Computed values

Task: estimate the MACE-MPA-0 (machine-learned potential) result for monoclinic CsNaZnO2 (C2/c, No. 15).
Answer: volume 17.5 Å³/atom

Q: What does EAM (force field) give for tetragonal Ag8Al (I4/mmm, No. 139) (under biaxial strain of +1.5% in the (110) plane) (remark: without LO-TO splitting)?
A: The highest zone-center phonon is 220 cm-1.

Q: What does rVV10 give for trigonal ordered HfS1.5Te0.5 (P3m1, No. 156) (remark: without LO-TO splitting)?
A: The highest zone-center phonon is 307 cm-1.

Q: What does r2SCAN+D3(BJ)-ATM give for BaPtAs2O8 (C2/m) (remark: doubtful)?
A: The hole mass (harmonic mean over directions) is 2.359 m_e.

Task: estimate the DFT-LDA result for LaSF (P-6m2).
Answer: volume 18.9 Å³/atom
Experimentally, LaSF (P4/nmm) has a volume of 18.96 Å³/atom (diffraction).

Task: estimate the LAK result for defect chalcopyrite cadmium thioaluminate.
Answer: calculated smallest direct gap 3.680 eV
Measurements on it find a band gap of 3.82 eV (single crystal, 295 K, transmittance and reflectance).

Task: estimate the r2SCAN meta-GGA result for trigonal CaLaIrCu (P3m1, No. 156).
Answer: resistivity at 300 K 35.2 μΩ cm

Q: What does AM05 give for tetragonal LiZn2AlO4 (I-42m, No. 121)?
A: The hole mass (harmonic mean over directions) is 0.995 m_e.

Q: What does HSE12s give for monoclinic Pd5Sn (C2/m, No. 12) (under biaxial strain of -3% in the (010) plane)?
A: The density of states within about 0.2 eV of the Fermi level is 0.345 states/eV per atom, the energy relative to the unstrained cell is 15.39 meV/atom and the mean in-plane stress, positive in tension is -6.158 GPa.

Task: estimate the r2SCAN meta-GGA result for monoclinic Rb3LaCl6 (C2/m, No. 12) (remark: without LO-TO splitting).
Answer: highest zone-center phonon 251 cm-1

Task: estimate the PET-MAD-S 1.6 (machine-learned potential) result for hexagonal SrPt3Si2 (P6/mmm, No. 191) (constrained to the SrPt3Ga2 lattice) (remark: without LO-TO splitting).
Answer: highest zone-center phonon 303 cm-1

Q: What does DFT (PBEsol) give for trigonal Pb5Si7 (P3m1, No. 156)?
A: The formation energy is 0.42 eV/atom.

Q: What does r2SCAN+D3(BJ) give for trigonal Te4As3PI4 (P3m1, No. 156) (+2.4% axial strain along [1-100] at fixed cross-section)?
A: The mean distance to the nearest neighbour is 2.806 Å, the shortest distance from P to its first shell of neighbours is 2.640 Å and the longest distance from P to its first shell of neighbours is 2.657 Å.

Task: estimate the PBEsol+DMFT result for trigonal CaMn2As2 (P-3m1, No. 164) (+3% equibiaxial strain in (0001), other strain components zero) (remark: not the ground state).
Answer: largest lasting moment of a d shell in the paramagnet 4.141 μB and largest instantaneous moment of a d shell 4.210 μB

Task: estimate the HSE06+D3 result for TeSe2 (C2) (-1.6% uniaxial strain along [010]).
Answer: volume 30.2 Å³/atom

Q: What does PET-MAD-S 1.6 (machine-learned potential) give for rhombohedral InGa2BAs4 (R3m, No. 160)?
A: The shear modulus (Hill average) is 40.02 GPa, the Young's modulus (Hill average) is 100.6 GPa, the elastic constant C11 is 117.9 GPa, the elastic constant C12 is 40.56 GPa, the elastic constant C13 is 36.66 GPa and the elastic constant C33 is 163.8 GPa.

Task: estimate the DFT (PBEsol) result for trigonal ordered LiNbSe1.5Te0.5 (P3m1, No. 156) (remark: doubtful).
Answer: mean electronic relative permittivity 14.02 and long-wavelength refractive index (mean over directions) 3.744

Q: What does HSE06 hybrid DFT give for orthorhombic HfTi2Ga (Pmmm, No. 47)?
A: The lowest optical phonon at the zone centre (negative if imaginary) is 123.3 cm⁻¹.

Task: estimate the PET-OMAD-S (machine-learned potential) result for AgInS2 (Pmn21).
Answer: formation energy -0.36 eV/atom

Task: estimate the r2SCAN meta-GGA result for TiTa3Si2 (Fmm2).
Answer: density of states within about 0.4 eV of the Fermi level 0.569 states/eV per atom and highest zone-centre vibration of the computed cell 447.4 cm⁻¹

Q: What does DFT (PBEsol) give for orthorhombic BaSrCaFeO5 (Imm2, No. 44) (pressurized to 4 GPa)?
A: The magnetic moment is 0.30 μB/atom.

Task: estimate the DFT-LDA result for AlInSi2S6 (Cm).
Answer: formation energy -0.77 eV/atom

Task: estimate the HSE06 hybrid DFT result for GaAl2P2Sb (I-4m2) (+2% biaxial strain in the (001) plane).
Answer: calculated band gap 1.66 eV

Task: estimate the HSE06 hybrid DFT result for tetragonal ordered MgS0.8Te0.2 (I-4m2, No. 119).
Answer: calculated band gap 2.52 eV

Q: What does DFT (PBEsol) give for rhombohedral CaCd2Zn2Te5 (R3m, No. 160)?
A: The hole mass (harmonic mean over directions) is 0.357 m_e.

Task: estimate the DFT (PBEsol) result for tetragonal LaYV2O8 (I-4m2, No. 119).
Answer: volume 14.0 Å³/atom

Q: What does SG4 give for tetragonal Ti3Ag2Ga (P4/mmm, No. 123)?
A: The volume is 15.9 Å³/atom.

Task: estimate the DFT (PBEsol) result for Cs2WOCl5 (I4mm).
Answer: elastic constant C33 19.56 GPa, elastic constant C44 7.53 GPa, Poisson's ratio (Hill average) 0.272, longitudinal speed of sound in a polycrystal 2.198 km/s, transverse speed of sound in a polycrystal 1.230 km/s and elastic Debye temperature 133.2 K

Q: What does rVV10 give for In2AsPSe8 (P1)?
A: The shear modulus (Hill average) is 7.99 GPa, the Young's modulus (Hill average) is 21.58 GPa and the Poisson's ratio (Hill average) is 0.351.

Task: estimate the MS-PBEl result for orthorhombic PdPtTe2 (Pmmm, No. 47).
Answer: formation energy -0.31 eV/atom

Task: estimate the EAM (force field) result for tetragonal FeAu2Cu (P4/mmm, No. 123).
Answer: bulk modulus 146 GPa

Q: What does HSE06 hybrid DFT give for trigonal BaIrRhO6 (P312, No. 149) (uniaxial strain ε = +0.5% along [0001])?
A: The energy relative to the unstrained cell is 0.096 meV/atom and the uniaxial stress, positive in tension is 0.426 GPa.